First-principles data

formula & symmetry & system & functional & remark & result & expt. \\
\hline
AuBa$_2$N & Cmcm, No. 63 & +1% biaxial strain in the (001) plane & r2SCAN & - & V/N 27.7 A^3/atom & - \\
tetragonal Ca$_2$TaO$_4$ & I4/mmm & - & WC & doubtful: it includes the strain energy of another functional's geometry & formation enthalpy -2.85 eV atom⁻¹ & - \\
trigonal Ta$_3$Si$_5$C$_8$ & P3m1 & - & r2SCAN & - & D$_{calc}$ 6.841 g/cm³; mean nearest-neighbor separation 1.938 Å; lattice parameter a 3.181 Å; unit cell dimension c 21.59 Å; average Ta-site bond length (4 nearest neighbors) 2.074 Å & - \\
Cu2MnSnS4 & Fmm2 & - & r2SCAN & - & total magnetic moment per atom 0.00 μB per atom & Cu2MnSnS4 (I-42m): saturation moment per atom = 0.5875 μB (in a saturating field, 1.4 K, vibrating-sample magnetometry) \\
rock-salt HfN & - & - & HSE06 & - & polycrystalline shear wave velocity 3.528 km s⁻¹; θ$_D$ from the mean sound velocity 515.8 K & Debye temperature = 291 K (NaCl type, 298 K, diffraction, X-ray Debye-Waller factors) \\
C6H10S2 & P21/c & - & HISS & - & calculated electronic band gap 5.32 eV & - \\
monoclinic Ga$_2$B$_3$N$_5$ & Cm & ε$_{biax}$ = +1.5% in the (010) plane & evGW0@PBEsol & - & calculated direct band gap 4.936 eV & - \\
MnCo2Sn & Fm-3m & - & HSEsol & - & total magnetic moment per atom 1.49 μB per atom & saturation moment per atom = 1.27 μB (saturation magnetisation) \\
hexagonal Hf$_2$V$_3$N$_5$ & P-6m2 & - & HSE06 & - & calculated electronic band gap 0.00 eV & - \\
triclinic C$_6$H$_{10}$BrNPbS$_2$ & P-1 & - & vdW-DF3-opt1 & - & effective mass of electrons 1.41 m0 & - \\
Zr2Pt3Pd3 & Pmmm & - & SevenNet-l3i5 (machine-learned potential) & - & incompressibility 191 GPa & - \\
hexaiodobenzene (C$_6$I$_6$) & - & - & BEEF-vdW & - & harmonic mean of the directional hole effective masses 2.767 m0 & - \\
beta-Hf & - & - & LDA+SOC & - & electronic DOS in a window of about ±0.2 eV centered on the Fermi energy 1.678 states/eV per atom; average Fermi velocity 4.130 10⁵ m/s & - \\
hexagonal Mg$_2$In$_2$O$_5$ & P6$_3$/mmc & - & HSE06+BSE & - & optical reflectivity at a wavelength of 589 nm 12.50 %; RI at 589 nm 2.094 & - \\
LuAgMo2O8 & P-3m1 & at 15 GPa & PBEsol & - & calculated electronic band gap 2.34 eV & LuAgMo2O8 (scheelite-type, I41/a) at ambient pressure: band gap = 3.08 eV \\
monoclinic Al$_2$Ga$_6$P$_2$Sb$_5$As & Cm & - & r2SCAN & - & calculated electronic band gap 0.22 eV & - \\